DFT results

magnesium nitride chloride (Mg2NCl) in R-3m, rhombohedral, (0001) face
functional: DFT-r2SCAN
remark: may be polar
surface energy per unit area: 1.61 J/m²

Zr2HfC2 in Fddd, orthorhombic, (001) face
functional: DFT-r2SCAN
surface energy per unit area: 2.40 J/m²

MgSi2O5 in Pbam, orthorhombic
functional: DD-RSH-CAM
calculated DD-RSH-CAM direct–fundamental gap difference Eg,dir − Eg: 0.00 eV

Th6Mn23-type Fe23Y6
functional: DFT-r2SCAN
cell volume per atom: 15.3 Å³ per atom
experimental value: volume = 15.35 Å³/atom (diffraction)

strontium digallide (SrGa2) in P6/mmm, hexagonal
functional: DFT-r2SCAN
electrical resistivity due to phonon scattering at 300 K in the direction of highest conductivity (r²SCAN plus any spin-orbit coupling correction): 22.16 uOhm cm

cadmium sulfide (CdS) in P63mc, hexagonal, (21-30) face
functional: DFT-r2SCAN
surface energy per unit area: 0.51 J/m²

GaCdBO4 in I-4, tetragonal
functional: Meep, on r2SCAN with the gap of HSE06
WGP extinction ratio at 193 nm: 7.7 dB
WGP transmission T (λ = 193 nm): 61 %

NiSb2O6 in P42/mnm, (100) surface
functional: r2SCAN+U
surface energy per unit area: 1.48 J/m²

TiHfCN in R3m, rhombohedral
functional: the Boltzmann equation for a metal (r2SCAN, scaled by Ziman's formula, with PBEsol's spin-orbit correction)
phonon contribution to the resistivity at 77 K from Ziman's formula with the r2SCAN functional and any spin-orbit coupling (SOC) correction: 1.05 uOhm cm

TmTaO4 in P2/c
functional: r2SCAN+rVV10
formation energy per atom: -3.67 eV/atom

InVTi2 in Cmcm, orthorhombic
functional: DFT-r2SCAN
remark: the magnetic order is undecided
maximum local moment m_max: 1.91 μB
net magnetization: 0.00 T
magnitude of the spin polarisation of the Fermi-level density of states: 0.00 %
min(E_non-FM) − EFM: -3 meV per magnetic atom

Zr4YN4 in C2/m, monoclinic, spin-orbit: if heavy
functional: phonons alone in r2SCAN, at 300 K
electron-phonon resistivity ρe-ph at T = 300 K: 46.95 uOhm cm
electronic mean free path ℓ at T = 300 K from r²SCAN, with any spin–orbit coupling correction included: 3.5 nm